hafnium germanate [Pmn21, #31]; GGA-PBEsol; volume 17.7 Å³ per atom [experimental value: HfGeO4 (I41/a): volume = 10.34 Å³/atom (diffraction)]